an optimally tuned hybrid (PBE-based) run on Cs₂NaTlF₆ (cesium sodium thallium fluoride) in Fm-3m finished: optimally tuned α_SR = 36.8 %, spatial spread of the Wannier orbital on which the hybrid functional is tuned = 5.17 Å²
PET-OMat, Reuss's bound at 300 K (on a structure that the potential relaxed and DFT didn't) run on barium diuranate (BaU₂O₇) in I4₁/amd finished: MLFF Reuss bound on the bulk modulus at room temperature = 62 GPa
r2SCAN run on scandium niobate (ScNbO₄) in P-1 finished: computed E_gap = 3.5 eV [experiment: ScNbO4 (monoclinic wolframite-type, P2/c): band gap = 4.8 eV (powder, UV-vis diffuse reflectance)]
r2SCAN run on Gd-Ni-Al compound GdNiAl in P-62m finished: G = 39 GPa, Young's modulus E = 102 GPa
PBE run on Y-Co-Sn compound Y₃Co₆Sn₅ in Immm finished: highest magnetic moment on any atom = 1.44 μB, magnetisation μ_0M = 0.00 T, abs((N_↑ − N_↓)/(N_↑ + N_↓)) at E_F = 0.0 %, energy of the lowest non-ferromagnetic order relative to the ferromagnetic state = -14 meV per magnetic atom
r2SCAN run on B2 cesium chloride finished: volume per atom = 35 Å^3/atom [experiment: volume = 34.84 Å³/atom (diffraction)]
r2SCAN run on NaRuSn4 in I4/mcm finished: formation enthalpy = -0.1 eV atom⁻¹
r2SCAN run on scheelite-type lead tungstate finished: ρ = 8.36 g cm⁻³, cohesive energy of the solid = 5.78 eV atom⁻¹ [experiment: density = 8.23 g/cm³ (scheelite, single crystal, X-ray density, X-ray diffraction)]
r2SCAN+U+rVV10 run on Na2MnF5 in P-1 finished: volume per atom = 13 Å^3/atom
r2SCAN run on BaF₅IPb₂ in P4/nmm finished: bulk modulus B = 39 GPa
r2SCAN run on CaYReH₆ (calcium yttrium rhenium hydride) in F-43m finished: net spin moment = 0.0 μ_B/atom
r2SCAN+U run on ferric chloride (FeCl₃) in Fddd finished: highest magnetic moment on any atom = 4.06 μB, magnetisation μ_0M = 0.60 T, energy of the lowest non-ferromagnetic order relative to the ferromagnetic state = 1 meV per magnetic atom [experiment: FeCl3 (R-3): ordered moment = 4.3 μB (for Fe, 4.2 K, neutron diffraction)]